compound & space group & system & experiment & method & result \\
\hline
BiKO₂ & C2/c & - & - & an optimally tuned hybrid with spin-orbit coupling & calculated band gap 3.49 eV \\
In₂Mg₄La & Pnnm & - & - & r2SCAN meta-GGA & theoretical density 4.40 g/cm3; energy relative to the most stable decomposition products 5 meV atom⁻¹; cohesive energy 2.55 eV per atom; density of states at the Fermi energy 0.31 per eV per atom \\
chalcopyrite MgGeSb₂ & - & Cr substitutional on Ge & - & r2SCAN+rVV10, against HSE06's band edges & acceptor ionization energy 0.47 eV; depth of the defect's deepest level from the nearer band edge 0.47 eV \\
Al₂Ti₅(2 0 3̄) surface & C2/m & - & - & r2SCAN meta-GGA & work function φ 3.88 eV \\
orthorhombic MnBiO₃ & - & - & MnBiO3 (monoclinic distorted perovskite, C2/c): saturation moment per atom = 0.784 μB (magnetization); MnBiO3 (monoclinic perovskite, C2): ordered moment = 3.2 μB (for Mn, 20 K, neutron powder diffraction) & r2SCAN meta-GGA & maximum local magnetic moment 3.43 μB; magnetization 0.79 T; modulus of the electron spin polarization P(E_F) 100 %; ferromagnetic stabilization energy relative to the lowest competing magnetic order 26 meV per magnetic atom \\
BaNi₂As₂O₈ & R3̄ & - & volume = 12.82 Å³/atom (diffraction) & r2SCAN meta-GGA & atomic volume 12.9 Å3/atom \\
paralstonite BaCaC₂O₆ & - & - & - & HSE06 hybrid DFT & calculated band gap 6.13 eV \\
Al₃CuSc₂ & R3̄m & - & - & DFT (PBEsol) & surface energy of the most stable facet and termination 1.47 J/m² \\